{"formula": "MgZnHfTiN₄", "sg": "P2/m", "xc": "hybrid DFT (HSE06)", "calculated smallest direct gap [eV]": 1.918}
{"formula": "BaV₂As₂O₁₁", "sg": "R3̄m", "case": "on the lattice of BaTa2As2O11", "xc": "hybrid DFT (HSE06)", "calculated smallest direct gap [eV]": 1.534}
{"formula": "Li₂CaO₂", "sg": "P3̄m1", "xc": "DFT-PBEsol", "calculated smallest direct gap [eV]": 4.972}
{"formula": "CuInSiTe3Se", "sg": "P1", "xc": "DFT (LDA)", "calculated smallest direct gap [eV]": 0.776}
{"formula": "rock-salt BaO", "measured": "smallest direct gap = 3.98 eV (NaCl type, single crystal, 2 K, direct gap at X point)", "xc": "hybrid DFT (HSE06)", "calculated smallest direct gap [eV]": 3.299}
{"formula": "MgHgTe2", "sg": "P3m1", "xc": "DD-RSH-CAM", "calculated smallest direct gap [eV]": 1.149}
{"formula": "monoclinic InSe", "measured": "InSe (layered): smallest direct gap = 1.42 eV (optical)", "xc": "r2SCAN+D4", "calculated smallest direct gap [eV]": 1.615}
{"formula": "MgBe4S2Se3", "sg": "Imm2", "case": "on the lattice of CdBe4S2Se3", "xc": "DFT-PBEsol", "calculated smallest direct gap [eV]": 2.413}
{"formula": "CsKPbF₆", "sg": "P3m1", "case": "-3% biaxial strain in the (0001) plane, other dimensions held", "xc": "DFT (LDA)", "calculated smallest direct gap [eV]": 3.542}
{"formula": "BaCuAs", "sg": "P-6m2", "xc": "rSCAN", "calculated smallest direct gap [eV]": 0.879}
{"formula": "NaC₂N₂Br", "sg": "C2/m", "xc": "WC", "calculated smallest direct gap [eV]": 5.069}
{"formula": "RbYS2", "sg": "P63/mmc", "xc": "r2SCAN50+SOC", "calculated smallest direct gap [eV]": 6.621}
{"formula": "Al₄Te₄BrClI₂", "sg": "P1", "xc": "GW (G0W0@r2SCAN)", "calculated smallest direct gap [eV]": 3.754}
{"formula": "Mg₂CdO₃", "sg": "Pmmm", "case": "on the lattice of Mg2ZnO3", "xc": "hybrid DFT (HSE06)", "calculated smallest direct gap [eV]": 4.063}
{"formula": "Li₂Nb₂Se₃S", "sg": "P3m1", "case": "+1.5% uniaxial strain along [11-20]", "xc": "Hartree-Fock", "calculated smallest direct gap [eV]": 5.077}
{"formula": "Sn₃SiO₈", "sg": "Cmmm", "case": "on the lattice of Sn3GeO8", "xc": "HISS+SOC", "calculated smallest direct gap [eV]": 4.302}
{"formula": "Al₄PAs₂Sb", "sg": "R3m", "xc": "PBE0", "calculated smallest direct gap [eV]": 2.091}
{"formula": "Be₂PN₃", "sg": "Cmc2₁", "case": "+1.5% uniaxial strain along [001], other dimensions held", "xc": "HISS", "calculated smallest direct gap [eV]": 7.234}
{"formula": "K2GaF5", "sg": "P4/mmm", "xc": "hybrid DFT (HSE06)", "calculated smallest direct gap [eV]": 7.952}
{"formula": "Rb₂TeO₃", "sg": "P321", "case": "+1.5% biaxial strain in the (0001) plane, other dimensions held", "xc": "r2SCAN-L", "calculated smallest direct gap [eV]": 3.759}
{"formula": "MgZnSSe", "sg": "R3m", "case": "+3% biaxial strain in the (10-10) plane, other dimensions held", "xc": "DFT (LDA)", "calculated smallest direct gap [eV]": 1.181}
{"formula": "lonsdaleite (C)", "measured": "C (diamond): smallest direct gap = 7.3 eV (E0' transition)", "xc": "HSEsol", "calculated smallest direct gap [eV]": 6.281}
{"formula": "ScGa₂Al₂N₅", "sg": "R3m", "xc": "evGW0@r2SCAN", "calculated smallest direct gap [eV]": 3.953}
{"formula": "L21 ZrRu₂Sn", "case": "-1% biaxial strain in the (001) plane", "xc": "hybrid DFT (HSE06)", "remark": "doubtful", "calculated smallest direct gap [eV]": 0.449}
{"formula": "MgZnS₂", "sg": "Pna2₁", "xc": "DFT-PBEsol", "calculated smallest direct gap [eV]": 2.772}
{"formula": "K₂ZnGeCl₆", "sg": "R3", "xc": "r2SCAN+SOC", "calculated smallest direct gap [eV]": 4.090}
{"formula": "La₄Ti₃O₁₂", "sg": "R3̄", "case": "+2.4% biaxial strain in the (11-20) plane", "measured": "unstrained La4Ti3O12 (R-3): band gap = 3.95 eV (powder, diffuse reflectance onset)", "xc": "DFT (r2SCAN)", "calculated smallest direct gap [eV]": 3.424}
{"formula": "ScVO₄", "sg": "P2/c", "measured": "ScVO4 (I41/amd): optical gap = 3.49 eV (77 K, lowest band of the luminescence excitation spectrum)", "xc": "r2SCANh", "calculated smallest direct gap [eV]": 3.242}
{"formula": "Ag₂CaCl₄", "sg": "C2/m", "xc": "GW (G0W0@r2SCAN)", "calculated smallest direct gap [eV]": 4.535}
{"formula": "Ag2ZnTiS2Te2", "sg": "Fmm2", "xc": "hybrid DFT (HSE06)", "calculated smallest direct gap [eV]": 1.013}
{"formula": "BaSn₂O₃", "sg": "C2/c", "xc": "hybrid DFT (HSE06)", "calculated smallest direct gap [eV]": 2.269}
{"formula": "Mo2WSe6", "sg": "Cm", "case": "at 1.5 GPa", "xc": "M06-SX", "calculated smallest direct gap [eV]": 1.784}